Benchmark for NaClO4·H2O (C2/c)

Volume
- calculated, r²SCAN: 12.07 Å³/atom
- calculated, r2SCAN+rVV10: 11.87 Å³/atom
- expt.: 12.36 Å³/atom (diffraction)

Formation energy
- calculated, r²SCAN: -0.781 eV/atom
- calculated, r2SCAN+rVV10: -0.823 eV/atom
- expt.: -678 kJ/mol for NaClO4(H2O), or -0.781 eV/atom (formation enthalpy, monoclinic, 298 K)

Density
- calculated, r²SCAN: 2.15 g/cm³
- calculated, r2SCAN+rVV10: 2.18 g/cm³
- expt.: 2.02 g/cm³
- expt.: 2 g/cm³